First-principles data

| Formula | Space group | Method | Result | measured |
|---|---|---|---|---|
| Ba3Cr2O8 | C2 | DFT-r2SCAN | largest atomic moment 0.75 μB; magnetisation 0.11 T; lead of parallel spins over the best other order 2 meV per magnetic atom | - |
| CaMnSn intermetallic | P6̄2m | DFT-r2SCAN | calculated band gap 0.00 eV | - |
| ZnGeF₆ | R3̄ | DFT-r2SCAN | density 4.44 g/cm³; energy above competing phases -102 meV/atom; cohesive energy 3.98 eV/atom | - |
| CaC₂-II | - | DFT-r2SCAN | volume 16.1 Å³ per atom | CaC2 (P-1): volume 16.32 Å³/atom (diffraction) |
| zirconium mercury tin telluride ZrHgSnTe | P4/nmm | DFT-r2SCAN | density 8.64 g/cm³; energy above competing phases 46 meV/atom; cohesive energy 3.46 eV/atom; states at Fermi level 0.19 per eV per atom | - |
| LaAuSn intermetallic | P6₃/mmc | DFT-r2SCAN | bulk modulus 74 GPa | - |
| potassium thallium oxide KTlO₂ | R3̄m | DFT-r2SCAN | volume 15.8 Å³ per atom | - |
| LaCu2Si2 | I4/mmm | DFT-r2SCAN | density 6.28 g/cm³; cohesive energy 4.83 eV/atom; states at Fermi level 0.28 per eV per atom | - |
| GaCr₂AsO₈ | Imm2 | DFT-HSE06 | band gap by HSE06 1.10 eV | - |
| KHF2 | C2 | DFT-r2SCAN | volume 13.4 Å³ per atom | KHF2 (I4/mcm): volume 13.68 Å³/atom (diffraction) |
| Sc3NiAl3B2 | P-62m | DFT-r2SCAN | energy of formation -0.64 eV per atom | - |
| BiMnS₂Cl | Pnma | DFT-r2SCAN | density 5.34 g/cm³; energy above competing phases -19 meV/atom; cohesive energy 3.49 eV/atom | - |